Ni2CoSb [#123]
functional: r2SCAN with spin–orbit coupling
orbital magnetic moment of nickel with spins along c: 0.029 μ_B
orbital magnetic moment of cobalt with spins along c: 0.043 μ_B
Ni orbital moment for magnetization along the a axis: 0.015 μ_B
Co orbital moment for magnetization along the a axis: 0.060 μ_B

ordered Hf2Ge0.5Si0.5 [#124]
functional: r2SCAN meta-GGA
B_0: 144 GPa

Sr2In2Bi2P [#12]
functional: r2SCAN+rVV10
second-order elastic constant C46: -0.7 GPa

C20H14F4N4O2 [#2]
functional: r2SCAN+rVV10
E_f: -0.29 eV per atom

Y2MgCu2 [#71]
functional: r2SCAN meta-GGA
cell volume per atom: 21.4 Å³ per atom
measured: Y2MgCu2 (P4/mbm): volume = 21.76 Å³/atom (diffraction)

La2AsBr2 [#164]
functional: r2SCAN+rVV10
Bader volume averaged over La sites: 23.4 Å³
Bader volume averaged over As sites: 34.7 Å³
Bader volume averaged over Br sites: 39.5 Å³

CrFeIr2 [#47]
functional: r2SCAN meta-GGA
cell volume per atom: 13.4 Å³ per atom

Si3PH9 [P21/c]
functional: r2SCAN+rVV10
avg. Bader charge (Si): 2.61 e
avg. Bader charge (P): -1.74 e
avg. Bader charge (H): -0.68 e

ScAu7Zn5 [Imm2]
functional: r2SCAN meta-GGA
optical absorption per unit volume of a small spherical particle in water between 400 and 700 nm: 17 μm²/μm³
optical absorption per unit volume of a small spherical particle in water between 700 and 1350 nm: 3.2 μm²/μm³

Ti2GeO6 [#72]
functional: r2SCAN shifted to the HSE06 gap
long-wavelength refractive index: 1.74
high-frequency dielectric constant ε_∞: 3.04
real part of the complex refractive index at 589 nm: 1.78
birefringence in the long-wavelength limit: 0.023
optical anisotropy Δn (589 nm): 0.025
Abbe number V_d: 32

MgNi2As [#63]
functional: r2SCAN meta-GGA
ε_2^inter(3 eV): 12
ε_2^inter(5 eV): 6.8

K7Ta(SO4)6 [#148]
functional: r2SCAN meta-GGA
second-order elastic constant C15: 6.1 GPa

BaCdBi2 [I4/mmm]
functional: r2SCAN+rVV10
cell volume per atom: 33.4 Å³ per atom

PdAu [P2/m]
functional: r2SCAN meta-GGA
Bader volume averaged over Pd sites: 15.1 Å³
Bader volume averaged over Au sites: 17.3 Å³

C12H8F12I2N2 [P-1]
functional: r2SCAN+rVV10
E_f: -0.73 eV per atom

KGe3TaO9 [#188]
functional: r2SCAN meta-GGA
B_0: 70 GPa